Computed values

PET-OMat-S (machine-learned potential) predicts that Al3ZnTi2 (Cmmm) has a cell volume per atom of 15.7 Å3/atom.
LDA (VWN) gives Co2ScBSi (I4mm) a DOS near EF (about ±0.2 eV) of 0.400 states/eV per atom.
DFT-PBEsol gives SnCaK2S4 (P2/m) a formation energy from the elements of -1.23 eV atom⁻¹.
DFT-r2SCAN gives Al4MgAs4Se (R3m) (lattice parameters set to CdAl4As4Se values) a static εr of 9.8.
DFT-r2SCAN predicts that Nb3As (Pm-3n) has a lowest zone-centre optic mode frequency (negative when imaginary) of 132.0 cm-1.
DFT-HSE06 gives Au3Ba2Si (Pmm2) a cell volume per atom of 28.2 Å3/atom.
DFT-r2SCAN gives TiKF2BrCl (I4/mmm) (remark: doubtful: the run may have ended in a false, metastable or unconverged electronic or spin state) a calculated energy band gap of 0.00 eV.
PET-MAD-S 1.6 (machine-learned potential) predicts that TiAgGa (P4/nmm) has a cell volume per atom of 16.3 Å3/atom.
DFT-HSE06 gives MoZr5 (C2/m) a calculated energy band gap of 0.00 eV.
DD-PBE0 predicts that ZnCaBaTe3 (Cmcm) (+6.75% shear deformation between [001] and [100]) has a calculated Eg (direct) of 2.374 eV.
r²SCAN+SOC gives MnPd2In (Fm-3m) (-0.75% biaxial strain in the (001) plane) a DOS near EF (about ±0.2 eV) of 0.418 states/eV per atom, a largest local magnetic moment (spin contribution) of 4.185 Bohr magnetons and a maximum absolute m_orb over all atomic sites of 0.009 Bohr magnetons. As measured, unstrained MnPd2In (cubic, Fm-3m) has an ordered moment of 4.3 μB (for Mn, 4.2 K).
r²SCAN+D3(BJ)-ATM predicts that gallium phosphide (P42/mnm) has a cell volume per atom of 21.1 Å3/atom. When GaP (F-43m) is measured, the volume is 20.24 Å³/atom (diffraction).
r²SCAN+D3(BJ) predicts that CsH2P (Cm) has a cell volume per atom of 21.8 Å3/atom.
DFT-HSE06 predicts that Sc2ZnO4 (R3m) has a cell volume per atom of 12.3 Å3/atom.
DFT-r2SCAN gives SnPd5 (R32) (remark: without LO-TO splitting) a highest optical phonon frequency at Γ of 202 cm-1.
PET-OMat-S (machine-learned potential) predicts that Mg2Li2SbAs (P4mm) (remark: without LO-TO splitting) has a highest optical phonon frequency at Γ of 339 cm-1.
DFT-HSE06 predicts that Ga3Ag2 (P-3m1) has a DOS near EF (about ±0.2 eV) of 0.331 states/eV per atom.
optB86b-vdW gives Ni8N (Fm-3m) a net spin moment of 0.25 μB/atom.
DFT-PBEsol predicts that CsK3Au2Bi2 (Pm) has a cell volume per atom of 36.4 Å3/atom.
BLYP predicts that SnCoSb (F-43m) has a cell volume per atom of 21.6 Å3/atom.
r²SCAN+D3(BJ)-ATM predicts that Nb2KCsO6 (R3m) has a me* of 1.37 m_e.
PET-OMat-S (machine-learned potential) gives copper carbodiimide (Cmcm) a formation energy from the elements of 0.31 eV atom⁻¹.
AM05 gives LiRuGa2 (Fm-3m) a cell volume per atom of 13.3 Å3/atom. Measurements on it find a volume of 14.03 Å³/atom (diffraction).
rev-vdW-DF2 gives CuIr2Ru (P4/mmm) a calculated energy band gap of 0.00 eV.
DFT-PBEsol predicts that ZnZr3 (Pmmm) has an electrical resistivity at 300 K of 45.5 μΩ·cm.
DFT-HSE06 gives HgCd3Te4 (Amm2) (on the lattice of HgZn3Te4) a calculated energy band gap of 1.38 eV. In the lab, Cd0.75Hg0.25Te (alloy, F-43m) shows an optical gap of 1.03 eV (film, electrodeposited, annealed at 300 C, optical absorption).
DFT-r2SCAN gives VMg4SbAs6 (Cm) (lattice parameters set to Mg4VPAs6 values) (remark: without LO-TO splitting) a highest optical phonon frequency at Γ of 364 cm-1.
PET-OMAD-S (machine-learned potential) predicts that AgAl4 (I4/mmm) has a formation energy from the elements of -0.03 eV atom⁻¹.
r²SCAN+D4+SOC predicts that InGa3Al2Sb6 (Pmm2) (remark: doubtful: it includes the strain energy of another functional's geometry) has a formation energy from the elements of -0.21 eV atom⁻¹.
DFT-PBEsol predicts that SnNiScLi (F-43m) has a K0 of 101 GPa.
r²SCAN+D3(BJ) predicts that D022 niobium trialuminide (-2.4% (110) biaxial strain, out-of-plane dimension fixed) has a DOS near EF (about ±0.2 eV) of 0.136 states/eV per atom, a strain-induced change in total energy of 22.51 meV atom⁻¹ and an average in-plane stress (tensile positive) of -10.24 GPa.
DFT-HSE06 predicts that Ru2MoZr3 (P4/mmm) has a DOS near EF (about ±0.2 eV) of 0.538 states/eV per atom, a Hill-averaged shear modulus GH of 76.13 GPa, a Young's modulus (Voigt–Reuss–Hill average) of 201.0 GPa, a C11 of 314.6 GPa, a C12 of 147.2 GPa and a C13 of 103.1 GPa.